Relaxed structures from a DFT study of 2H-MoTe2 (P63/mmc) with V on 3.12% of the Mo sites (4.1×10²⁰ cm⁻³); bulk layered crystal, periodic array of neutral dopants, at the undoped r2SCAN+rVV10 lattice

They can include metastable forms, forms that only their symmetry keeps from distorting, and reference structures, such as a clean host or a free molecule. Many lattices were held, and may come from another functional.

A doped cell (31 Mo, 64 Te and 1 V atoms, net moment 0.3 μB), relaxed in r2SCAN+rVV10 on the undoped crystal's lattice:
96
Lattice="7.0844 -12.2706 0 -7.0844 -12.2706 0 0 0 -14.1809" pbc="T T T"
Te 0 -20.473 -12.393
Te -1.77 -17.379 -12.44
Te 1.77 -17.379 -12.44
Te -3.538 -14.317 -12.44
Te 0 -14.316 -12.421
Te 3.538 -14.317 -12.44
Te -1.768 -11.251 -12.44
Te 1.768 -11.251 -12.44
Te -5.332 -11.237 -12.393
Te 5.332 -11.237 -12.393
Te -3.544 -8.181 -12.436
Te 0 -8.184 -12.426
Te 3.544 -8.181 -12.436
Te -1.774 -5.111 -12.426
Te 1.774 -5.111 -12.426
Te 0 -2.043 -12.436
V 0 -22.496 -10.636
Mo -1.792 -19.402 -10.636
Mo 1.792 -19.402 -10.636
Mo -3.531 -16.354 -10.636
Mo 0 -16.372 -10.636
Mo 3.531 -16.354 -10.636
Mo -5.302 -13.325 -10.636
Mo -1.781 -13.287 -10.636
Mo 1.781 -13.287 -10.636
Mo 5.302 -13.325 -10.636
Mo -3.509 -10.22 -10.636
Mo 0 -10.238 -10.636
Mo 3.509 -10.22 -10.636
Mo -1.78 -7.163 -10.636
Mo 1.78 -7.163 -10.636
Mo 0 -4.08 -10.636
Te 0 -20.473 -8.879
Te 0 -14.316 -8.85
Te -5.332 -11.237 -8.879
Te 5.332 -11.237 -8.879
Te -1.77 -17.379 -8.831
Te 1.77 -17.379 -8.831
Te -3.538 -14.317 -8.831
Te 3.538 -14.317 -8.831
Te -1.768 -11.251 -8.831
Te 1.768 -11.251 -8.831
Te -3.544 -8.181 -8.836
Te 0 -8.184 -8.846
Te 3.544 -8.181 -8.836
Te -1.774 -5.111 -8.846
Te 1.774 -5.111 -8.846
Te 0 -2.043 -8.836
Te 0 -22.496 -5.342
Te -1.77 -19.429 -5.343
Te 1.77 -19.429 -5.343
Te -3.543 -16.361 -5.341
Te 0 -16.361 -5.341
Te 3.543 -16.361 -5.341
Te -5.314 -13.292 -5.343
Te -1.771 -13.293 -5.341
Te 1.771 -13.293 -5.341
Te 5.314 -13.292 -5.343
Te -3.543 -10.226 -5.343
Te 0 -10.225 -5.341
Te 3.543 -10.226 -5.343
Te -1.771 -7.158 -5.342
Te 1.771 -7.158 -5.342
Te 0 -4.09 -5.342
Mo 0 -20.451 -3.545
Mo -1.771 -17.384 -3.545
Mo 1.771 -17.384 -3.545
Mo -3.543 -14.315 -3.545
Mo 0 -14.316 -3.545
Mo 3.543 -14.315 -3.545
Mo -5.313 -11.248 -3.545
Mo -1.772 -11.247 -3.545
Mo 1.772 -11.247 -3.545
Mo 5.313 -11.248 -3.545
Mo -3.543 -8.181 -3.545
Mo 0 -8.18 -3.545
Mo 3.543 -8.181 -3.545
Mo -1.771 -5.113 -3.545
Mo 1.771 -5.113 -3.545
Mo 0 -2.045 -3.545
Te 0 -22.496 -1.748
Te -1.77 -19.429 -1.748
Te 1.77 -19.429 -1.748
Te -3.543 -16.361 -1.749
Te 0 -16.361 -1.749
Te 3.543 -16.361 -1.749
Te -5.314 -13.292 -1.748
Te -1.771 -13.293 -1.749
Te 1.771 -13.293 -1.749
Te 5.314 -13.292 -1.748
Te -3.543 -10.226 -1.748
Te 0 -10.225 -1.749
Te 3.543 -10.226 -1.748
Te -1.771 -7.158 -1.748
Te 1.771 -7.158 -1.748
Te 0 -4.09 -1.748
